DFT results

Calculations on AlCrP2O2N4 (space group Pmc2_1, #26) with r2SCAN yield a bulk modulus B0 of 245 GPa.

With r2SCAN, we obtain for the (201) facet of HfZrC (space group C2/m, #12) a surface energy σ of 1.98 J m⁻².

With Boltzmann equation in r²SCAN+U, with Zn's mass set to 24.3, we obtain for KPb2MgZnV3O12 (space group I4_1/a, #88) (temperature: 300, mass of: Zn, mass: 24.3) a relative coherence contribution to the lattice thermal conductivity at 300 K (BTE, r2SCAN+U, mass of one element modified) of 72.17 %, a 4ph share of the total scattering rate of heat-carrying phonons at 300 K (r2SCAN+U phonon BTE, mass substitution on one element) of 18.8 %, a mean free path Λ50 at which the normalised cumulative κ_lat reaches 0.5 (r²SCAN+U BTE, one element's mass modified, T = 300 K) of 1.3 nm, a r²SCAN+U phonon BTE thermal conductivity in the a direction at 300 K with a modified mass for one atomic species of 0.99 W/m-K, a b-axis lattice thermal conductivity κl at T = 300 K from Boltzmann transport theory in r2SCAN+U, with one element assigned a different mass of 0.99 W/m-K and a c-axis lattice thermal conductivity at 300 K from the Boltzmann transport equation in r2SCAN+U with the atomic mass of one element modified of 0.92 W/m-K.

With r²SCAN+rVV10, we obtain for the (101) surface of ZnGa4Sb4Te (space group P1) a surface energy σ of 0.70 J m⁻².

With r2SCAN, we obtain for Cs4CuCdSnAs (space group Pmma, #51) a magnetization M of 0.00 μB/atom.

Calculations on the (10-10) facet of GaAl4N5 (space group P3m1, #156) with r2SCAN yield a surface energy σ of 2.30 J m⁻².

Calculations on TaOsZnAl (space group F-43m, #216) with HSE06 yield a heat of formation of -0.38 eV atom⁻¹.

With r2SCAN, we obtain for BaCuAuO4 (space group C2/m, #12) a bulk modulus B0 of 64 GPa.

Calculations on Hg3WO6 (space group P-1, #2) (temperature: 300) with Boltzmann equation in PET-MAD, on a structure that the potential relaxed and DFT didn't yield a mean ratio of phonon linewidth to phonon frequency at 300 K from the Boltzmann equation with MLIP force constants of 10.97 %.

With r2SCAN, we obtain for LaV2B6 (space group Immm, #71) a heat of formation of -0.70 eV atom⁻¹.

With PBEsol, we obtain for LiY2AlB8 (space group Amm2) a rigidity modulus of 163 GPa and a modulus of elasticity in tension of 372 GPa.

With GW (G0W0 from r²SCAN), we obtain for Ca2OCl2 (space group P2_1/c, #14) a theoretical VBM–CBM gap of 6.76 eV.

Calculations on the (101) surface of MnTcO3 (space group Pnma) with r²SCAN+U yield a surface energy σ of 1.77 J m⁻².

With r²SCAN+rVV10, we obtain for RuRh3In4 (space group R3, #146) a bulk modulus B0 of 164 GPa.

With r2SCAN, we obtain for Al7O3(PO4)5 (space group C2, #5) a rigidity modulus of 35 GPa and a modulus of elasticity in tension of 82 GPa.

With r2SCAN, we obtain for BaRu4O8 (space group I4/m, #87) a density of 7.39 g/cm3, a ΔE vs. competing phases of 40 meV/atom, a cohesive energy of 5.28 eV atom⁻¹ and a total DOS at the Fermi energy of 0.33 per eV per atom.

Calculations on Zr3CdO (space group Cmcm, #63) (spin-orbit: if heavy) with linear response in r²SCAN yield a dimensionless e-ph coupling constant of 0.42.

With r2SCAN, we obtain for Sr3SiO5 (space group P4/ncc, #130) a rigidity modulus of 51 GPa and a modulus of elasticity in tension of 121 GPa.

Calculations on SrB2O4 (space group Pbcn, #60) with r2SCAN yield an optical permittivity ε_opt of 2.64, a frequency of the softest optical mode at the Brillouin-zone center of 52 cm-1 and a highest optical phonon frequency for q → 0 including the nonanalytic term of 1587 cm-1.

With r²SCAN+rVV10, we obtain for MgMnS2 (space group Pmn21) a frequency of the softest optical mode at the Brillouin-zone center of 45 cm-1.

Calculations on AgGa2Si2As5 (space group P2_1, #4) with r2SCAN yield a density of 5.02 g/cm3, a ΔE vs. competing phases of 44 meV/atom and a cohesive energy of 3.42 eV atom⁻¹.

Calculations on the (110) surface of WMo (space group Cmmm) with r2SCAN yield a surface energy σ of 3.44 J m⁻².

With r2SCAN, we obtain for SrRu2O6 (space group P-31m, #162) (remark: without LO-TO splitting) a highest Γ-point phonon frequency of 650 cm-1. As measured, it has a highest zone-centre phonon of 632.5 cm⁻¹ (layered hexagonal, Ru honeycomb, powder, 300 K, polarized Raman).

Calculations on Tc2Os7C (space group P-6m2, #187) with r2SCAN yield a magnetization M of 0.00 μB/atom.

Calculations on zinc blende InP with a fit to the RPA's screening (on r²SCAN's bands) yield a screening parameter μ of 1.19 Å⁻¹.

With r2SCAN, we obtain for ZrAsTe (space group C2/m) a density of 6.22 g/cm3, a ΔE vs. competing phases of 271 meV/atom, a cohesive energy of 4.36 eV atom⁻¹ and a total DOS at the Fermi energy of 0.68 per eV per atom.

Calculations on K3MgBiCN2 (space group P3m1, #156) with HSE06 yield a theoretical minimum direct band gap of 1.14 eV.

Calculations on Li7I8 (space group C2, #5) with r²SCAN+D4 yield a heat of formation of -1.28 eV atom⁻¹.

Calculations on CsRu(CN)3 (space group R3m, #160) with r²SCAN+rVV10 yield a density of 3.70 g/cm3, a ΔE vs. competing phases of -69 meV/atom and a cohesive energy of 5.90 eV atom⁻¹.

Calculations on Ru2VIn (space group Fm-3m) with r²SCAN+rVV10 yield a bulk modulus B0 of 239 GPa.

With r²SCAN+U, we obtain for LiNbO3-type MnTiO3 (remark: without LO-TO splitting) a highest Γ-point phonon frequency of 773 cm-1. Measurements on MnTiO3 (ilmenite, R-3) find a highest zone-centre phonon of 684 cm⁻¹ (ceramic, 300 K, Raman spectroscopy).

Calculations on KF (space group P6_3/mmc, #194) with r2SCAN yield a theoretical VBM–CBM gap of 6.69 eV. Measurements on KF (Fm-3m) find a band gap of 10.5 eV.